## TaAsS (P21/c, #14)
DFT-PBEsol results
density: 8.948 g/cm³
mean distance to the nearest neighbour: 2.507 Å
lattice constant a: 6.231 Å
lattice constant b: 6.475 Å
lattice constant c: 5.312 Å
β of the conventional cell: 94.33 °

## Sc3GaN4 (C2/m, #12)
DFT-HSE06 results
density: 4.985 g/cm³
mean distance to the nearest neighbour: 2.189 Å
lattice constant a: 10.33 Å
lattice constant b: 3.129 Å
lattice constant c: 5.442 Å
β of the conventional cell: 99.20 °

## MnTiBaP2O (Pmmm, #47)
DFT-r2SCAN results
density: 4.736 g/cm³
mean distance to the nearest neighbour: 2.411 Å
lattice constant a: 3.938 Å
lattice constant c: 6.908 Å
mean distance from the P site to its 4 nearest neighbours: 2.580 Å

## Ti2S (P63/mmc)
DFT-r2SCAN results
density: 4.406 g/cm³
mean distance to the nearest neighbour: 2.468 Å
lattice constant a: 3.203 Å
lattice constant c: 10.84 Å
mean distance from the Ti site to its 3 nearest neighbours: 2.468 Å
measured: Ti2S (Pnnm): density = 4.8 g/cm³

## RuMo3 (P4/mmm, #123)
DFT-r2SCAN results
density: 10.59 g/cm³
mean distance to the nearest neighbour: 2.694 Å
lattice constant a: 3.126 Å
lattice constant c: 6.243 Å
mean distance from the Mo site to its first shell of neighbours: 2.840 Å

## NbSi3CGe3 (R3m)
DFT-r2SCAN results
density: 4.474 g/cm³
mean distance to the nearest neighbour: 2.233 Å
lattice constant a: 3.798 Å
lattice constant c: 36.28 Å
mean distance from the Nb site to its 3 nearest neighbours: 2.193 Å

## Sr3BaC8 (C2, #5)
DFT-r2SCAN results
density: 3.366 g/cm³
mean distance to the nearest neighbour: 1.769 Å
lattice constant a: 15.20 Å
lattice constant b: 4.461 Å
lattice constant c: 7.271 Å
β of the conventional cell: 96.57 °

## Te (Fmmm, #69)
r²SCAN+D3(BJ) results
density: 6.861 g/cm³
mean distance to the nearest neighbour: 3.023 Å
lattice constant a: 4.295 Å
lattice constant b: 4.608 Å
lattice constant c: 12.48 Å
mean distance from the Te site to its first shell of neighbours: 3.023 Å
measured: Te (hcp): density = 6240 kg/m³

## IrPdGe (P63mc, #186)
DFT-r2SCAN results
density: 13.46 g/cm³
mean distance to the nearest neighbour: 2.504 Å
lattice constant a: 4.139 Å
lattice constant c: 6.174 Å
mean distance from the Ir site to its 10 nearest neighbours: 2.695 Å

## VAg3Te4 (P-43m, #215), ε_biax = -2% in the (110) plane
DFT-HSE06 results
density: 5.480 g/cm³
mean distance to the nearest neighbour: 2.633 Å
shortest distance from Ag to its first shell of neighbours: 2.721 Å
longest distance from Ag to its first shell of neighbours: 2.737 Å
strain normal to the (110) plane: 1.905 %

## YIn5O9 (Cm)
DFT-r2SCAN results
density: 7.136 g/cm³
mean distance to the nearest neighbour: 2.139 Å
lattice constant a: 13.68 Å
lattice constant b: 3.344 Å
lattice constant c: 8.395 Å
β of the conventional cell: 102.0 °

## Mg2Ge (P4/nmm)
DFT-r2SCAN results
density: 3.320 g/cm³
mean distance to the nearest neighbour: 2.697 Å
lattice constant a: 4.188 Å
lattice constant c: 6.914 Å
shortest distance from Mg to another atom: 2.674 Å
measured: Mg2Ge (antifluorite, Fm-3m): density = 3.08 g/cm³

## ScFrTe2 (P63/mmc, #194)
DFT-HSE06 results
density: 5.906 g/cm³
mean distance to the nearest neighbour: 3.187 Å
lattice constant a: 4.359 Å
lattice constant c: 17.88 Å
mean distance from the Sc site to its 6 nearest neighbours: 2.972 Å

## SnHgSeTe (Pmc21)
rVV10 results
density: 7.367 g/cm³
mean distance to the nearest neighbour: 2.878 Å
lattice constant a: 4.427 Å
lattice constant b: 4.421 Å
lattice constant c: 12.11 Å

## La3H3I2ClBr3 (Cm)
r²SCAN+D3(BJ) results
density: 4.835 g/cm³
mean distance to the nearest neighbour: 2.735 Å
lattice constant a: 7.144 Å
lattice constant b: 12.37 Å
lattice constant c: 7.738 Å
β of the conventional cell: 107.6 °

## SnPb2I6 (C2/m, #12)
r²SCAN+rVV10 results
density: 5.682 g/cm³
mean distance to the nearest neighbour: 3.208 Å
lattice constant a: 19.28 Å
lattice constant b: 4.531 Å
lattice constant c: 8.822 Å
β of the conventional cell: 100.9 °

## SnFr2Cl4 (I4/mmm, #139)
DFT-HSE06 results
density: 4.194 g/cm³
mean distance to the nearest neighbour: 3.018 Å
lattice constant a: 5.618 Å
lattice constant c: 17.73 Å
mean distance from the Sn site to its 6 nearest neighbours: 2.813 Å

## Mn2GeSe4 (Cmmm, #65)
DFT-r2SCAN results
remark: not the ground state
density: 5.421 g/cm³
mean distance to the nearest neighbour: 2.606 Å
lattice constant a: 7.714 Å
lattice constant b: 10.67 Å
lattice constant c: 3.708 Å
mean distance from the Ge site to its 6 nearest neighbours: 2.587 Å
measured: Mn2GeSe4 (orthorhombic): density = 5.062 g/cm³ (X-ray density from lattice parameters)

## Mg2CdS2Se (Imm2, #44)
DFT-r2SCAN results
density: 3.417 g/cm³
mean distance to the nearest neighbour: 2.488 Å
lattice constant a: 4.116 Å
lattice constant b: 12.38 Å
lattice constant c: 5.800 Å
mean distance from the Mg site to its 4 nearest neighbours: 2.486 Å

## AgPtMg2 (Fm-3m, #225)
DFT-r2SCAN results
density: 8.805 g/cm³
mean distance to the nearest neighbour: 2.782 Å
lattice constant a: 6.425 Å
mean distance from the Ag site to its 12 nearest neighbours: 2.926 Å

## GaNaAsH (P3m1, #156)
DFT-r2SCAN results
density: 3.798 g/cm³
mean distance to the nearest neighbour: 2.041 Å
lattice constant a: 3.949 Å
lattice constant c: 5.460 Å
mean distance from the Na site to its 3 nearest neighbours: 2.437 Å

## La6Sb3Se2S (C2/m)
DFT-r2SCAN results
density: 6.079 g/cm³
mean distance to the nearest neighbour: 3.132 Å
lattice constant a: 14.13 Å
lattice constant b: 6.329 Å
lattice constant c: 8.937 Å
β of the conventional cell: 108.3 °

## half-Heusler CoTiSb, ε_biax = +0.8% in the (001) plane
DFT-PBEsol results
density: 7.628 g/cm³
mean distance to the nearest neighbour: 2.528 Å
shortest distance from Ti to its first shell of neighbours: 2.528 Å
longest distance from Ti to its first shell of neighbours: 2.528 Å
strain normal to the (001) plane: -0.505 %

## NbMo2Se2Te4 (P-6m2)
r²SCAN+rVV10 results
density: 6.961 g/cm³
mean distance to the nearest neighbour: 2.681 Å
lattice constant a: 3.513 Å
lattice constant c: 21.28 Å
mean distance from the Nb site to its 6 nearest neighbours: 2.612 Å

## GaBiSe4 (Cmmm)
DFT-r2SCAN results
density: 6.042 g/cm³
mean distance to the nearest neighbour: 2.599 Å
lattice constant a: 8.863 Å
lattice constant b: 8.896 Å
lattice constant c: 4.145 Å
mean distance from the Se site to its 3 nearest neighbours: 2.707 Å

## In4AuNi3 (Im-3m, #229)
DFT-r2SCAN results
density: 10.54 g/cm³
mean distance to the nearest neighbour: 2.772 Å
lattice constant a: 6.402 Å
mean distance from the Au site to its 8 nearest neighbours: 2.772 Å

## SrAgAuGe2 (I-4m2)
DFT-r2SCAN results
density: 8.347 g/cm³
mean distance to the nearest neighbour: 2.736 Å
lattice constant a: 4.488 Å
lattice constant c: 10.62 Å
mean distance from the Au site to its 4 nearest neighbours: 2.652 Å

## Ca3GeO (Imma, #74)
DFT-HSE06 results
density: 3.301 g/cm³
mean distance to the nearest neighbour: 2.516 Å
lattice constant a: 6.666 Å
lattice constant b: 9.429 Å
lattice constant c: 6.687 Å
mean distance from the Ge site to its 12 nearest neighbours: 3.339 Å
measured: a = 6.69, b = 9.45, c = 6.69 Å (powder X-ray diffraction, on the paper's own axes)

## wurtzite CdSe
DFT-HSE06 results
density: 5.477 g/cm³
mean distance to the nearest neighbour: 2.660 Å
lattice constant a: 4.348 Å
lattice constant c: 7.088 Å
mean distance from the Se site to its 4 nearest neighbours: 2.661 Å
measured: density = 5.74 g/cm³ (300 K), a = 6.05 Å

## Al3Cu2Ca (P6/mmm, #191)
DFT-r2SCAN results
density: 4.057 g/cm³
mean distance to the nearest neighbour: 2.645 Å
lattice constant a: 5.379 Å
lattice constant c: 4.053 Å
mean distance from the Al site to its 8 nearest neighbours: 2.621 Å

## MoVAs2 (P-3m1, #164)
DFT-r2SCAN results
density: 7.918 g/cm³
mean distance to the nearest neighbour: 2.502 Å
lattice constant a: 3.299 Å
lattice constant c: 6.603 Å
mean distance from the As site to its 6 nearest neighbours: 2.521 Å

## Au2CuAsS4 (I-42m, #121)
DFT-r2SCAN results
density: 6.625 g/cm³
mean distance to the nearest neighbour: 2.328 Å
lattice constant a: 5.318 Å
lattice constant c: 11.71 Å
mean distance from the S site to its 4 nearest neighbours: 2.386 Å